First-principles data

| formula | space group | system | theory | remark | result | experiment |
|---|---|---|---|---|---|---|
| Hf2Mo2C3 | I4/mmm | - | HSE06 | doubtful: it includes the strain energy of another functional's geometry | formation enthalpy -0.49 eV per atom | - |
| monoclinic Al1 Zn2 | C2/m, No. 12 | - | HISS | - | volume 15.5 Å^3/atom | - |
| Ni5SiP | P4/mmm | - | BLYP | - | DOS near EF (about ±0.2 eV) 0.573 states/eV per atom | - |
| tetragonal Mo2 Nb2 Rh1 Ta1 | I4mm, No. 107 | 12 GPa | PBEsol | without LO-TO splitting | highest Γ-point phonon frequency 275 cm-1 | - |
| Pd | - | +0.75% isotropic strain within the (111) plane | TPSS | - | volume 15.0 Å^3/atom | unstrained Pd (Fm-3m): volume 14.71 Å³/atom (diffraction) |
| YPt2Au3 | Imm2 | - | MACE-MPA-0 (machine-learned potential) | - | formation enthalpy -0.59 eV per atom | - |
| trigonal Be1 Cd2 Se1 Te2 | P3m1, No. 156 | - | HSE06 | - | calculated bandgap 1.45 eV | - |
| trigonal Ca2 O6 Os1 | P3̄, No. 147 | cell parameters taken from Sr₂OsO₆ | PBEsol | doubtful | average electronic part of the relative permittivity 7.822; directionally averaged long-wavelength refractive index 2.797 | - |
| orthorhombic K1 Na2 P1 | Pmmn, No. 59 | - | LDA | - | volume 25.9 Å^3/atom | - |
| InB3Sb2As2 | Amm2 | -3% biaxial strain in the (001) plane | r2SCAN | without LO-TO splitting | highest Γ-point phonon frequency 631 cm-1 | - |
| orthorhombic ordered Mg₀.₆Zn₀.₂Cd₀.₂ | Imm2, No. 44 | 1 GPa | HSEsol | - | DOS near EF (about ±0.2 eV) 0.255 states/eV per atom | - |
| rhombohedral C2 V3 | R3̄c, No. 167 | - | MACE-MPA-0 (machine-learned potential) | - | elastic stiffness c44 134.2 GPa; ν_VRH 0.327; longitudinal wave speed cL in a polycrystal 8.912 km s⁻¹; transverse wave speed cT in a polycrystalline solid 4.516 km s⁻¹; Debye characteristic temperature from elastic data 694.6 K | - |